{"formula": "monoclinic BaBiO3", "sg": "C2/m", "case": "biaxially strained by +2.4% in the (010) plane", "xc": "PBEsol", "volume [Å³ per atom]": 16.8, "measured": "unstrained BaBiO3 (C2/m): volume 16.51 Å³/atom (diffraction)"}
{"formula": "Li4BaN2", "sg": "I41/amd", "xc": "PBE+D3(BJ)", "electron effective mass [electron masses]": 0.30}
{"formula": "CuAuSn6Bi2", "sg": "C2", "xc": "MACE-MPA-0 (machine-learned potential)", "shear modulus (Hill average) [GPa]": 7.64, "Young's modulus (Hill average) [GPa]": 21.72, "Poisson's ratio (Hill average)": 0.422, "longitudinal speed of sound in a polycrystal [km/s]": 2.552, "transverse speed of sound in a polycrystal [km/s]": 0.938, "elastic Debye temperature [K]": 106.2}
{"formula": "Y3In3AlGaN8", "sg": "Cm", "case": "uniaxial [001] strain of +2.4%", "xc": "LDA", "hole mass (harmonic mean over directions) [m_e]": 1.146, "energy relative to the unstrained cell [meV/atom]": 2.244, "uniaxial stress, positive in tension [GPa]": 2.236}